DFT-LDA run on ordered GeSe0.5Te0.5 (R3m, #160), [1-100] axis strained uniaxially by +1.5% (remark: without LO-TO splitting) finished: highest Γ-point phonon frequency = 210 cm-1
rMS-RPBEl run on PtNi2Zn (I-4m2) finished: cell volume per atom = 12 Å³ per atom
HSE run on ZrZnCuIn intermetallic (F-43m, #216) finished: density of states within about 0.2 eV of the Fermi energy = 0.301 states/eV per atom, Fermi-surface average of vF = 5.870 10⁵ m/s, G_VRH = 39.54 GPa, polycrystalline Young's modulus (Hill) = 105.7 GPa, elastic modulus C11 = 142.8 GPa, elastic modulus C12 = 89.72 GPa
HSE06+D3 run on Al2 Mg2 S2 Se3 (P-3m1, #164) finished: lowest optical-branch frequency at the BZ center (negative for an imaginary mode) = 37.24 cm-1
OFR2 run on nickel thiogallate (C2/m, #12), [010] axis strained uniaxially by -4.5% finished: largest local spin magnetic moment μ_spin = 1.249 μ_B
GGA-PBEsol run on zinc monoselenide (R3m, #160) (remark: doubtful) finished: average high-frequency dielectric constant = 7.342, long-wavelength index of refraction (isotropic average) = 2.710; vs lab value: ZnSe (F-43m): electronic permittivity 5.7, refractive index 2.44 (in the infrared)
PBEsol+D3 run on CsKPb2O3 (cesium potassium lead oxide) (C2, #5) finished: cell volume per atom = 23 Å³ per atom
r²SCAN run on Ba5Mg intermetallic (P4/mmm, #123) finished: cell volume per atom = 59 Å³ per atom
PBEsol+DMFT run on TiCo2In intermetallic (Fm-3m, #225), constrained to the HfCo2In lattice finished: computed energy band gap = 0.0 eV
r2SCAN+rVV10 run on Ni2AlGe (nickel aluminum germanide) (P4/mmm, #123) finished: density of states within about 0.4 eV of the Fermi energy = 0.317 states/eV per atom
r²SCAN run on BaAg2SnS4 (barium silver tin sulfide) (I222, #23), [010] axis strained uniaxially by -1.2% finished: cell volume per atom = 25 Å³ per atom; vs lab value: unstrained BaAg2SnS4 (I222): volume 24.78 Å³/atom (diffraction)
HSE run on SrPdP (strontium palladium phosphide) (I41md, #109), [100] axis strained uniaxially by -1% (remark: without LO-TO splitting) finished: highest Γ-point phonon frequency = 301 cm-1
r²SCAN run on NbVN2 (Imm2), -1.2% uniaxial strain along [001] finished: cell volume per atom = 10 Å³ per atom
GGA-PBEsol run on ordered K0.5Na0.5AuTe (P-3m1, #164) finished: G_VRH = 15.71 GPa, polycrystalline Young's modulus (Hill) = 40.78 GPa, elastic modulus C11 = 103.2 GPa, elastic modulus C12 = 57.09 GPa, elastic modulus C13 = 11.31 GPa, elastic modulus C33 = 26.22 GPa
GGA-PBEsol run on ordered ZnS0.25Se0.5Te0.25 (Pmm2, #25) finished: electron effective mass = 0.10 mₑ
r²SCAN run on ordered BeCd0.5Zn1.5Se3 (P3m1, #156) finished: E_f = -0.8 eV per atom
r²SCAN run on Ag3SnF7 (silver tin fluoride) (Cm, #8) (remark: doubtful) finished: hole effective mass (harmonic mean over directions) = 6.171 mₑ
GGA-PBEsol run on TaRhCo (P63/mmc), +1.5% biaxial strain in the (0001) plane finished: density of states within about 0.2 eV of the Fermi energy = 0.959 states/eV per atom, strain energy = 10.69 meV/atom, mean in-plane normal stress in the tension-positive convention = 8.181 GPa
MACE-MPA-0 (machine-learned potential) run on WNbMoAl (P4mm) finished: B0 = 204 GPa
PET-OMAD-S (machine-learned potential) run on ordered WSi0.5Ge0.5 (P2/m, #10) (remark: without LO-TO splitting) finished: highest Γ-point phonon frequency = 380 cm-1
GGA-PBEsol run on ordered Hg0.4Zn0.6S0.2Se0.8 (R3m, #160) finished: elastic modulus C44 = 19.31 GPa, Hill-averaged Poisson ratio = 0.340, polycrystalline longitudinal sound velocity = 3.696 km s⁻¹, aggregate shear-wave velocity VS = 1.819 km s⁻¹, Debye temperature from elastic wave velocities = 210.4 K
mBJ run on C3 Si2 Zr1 (Imm2, #44), uniaxial ε_[010] = +3%, ε⊥ = 0 finished: computed minimum vertical band gap = 1.189 eV
PET-OMat-S (machine-learned potential) run on Sr8IrRu3 intermetallic (Pm-3m, #221) finished: B0 = 31 GPa
MACE-MPA-0 (machine-learned potential) run on ZnCo3N (zinc cobalt nitride) (Pm-3m, #221) (remark: doubtful: the cell and its end members may not have kept one structure) finished: mixing enthalpy with respect to Pm-3m Co4N and Pm-3m Zn4N = -225.9 meV/atom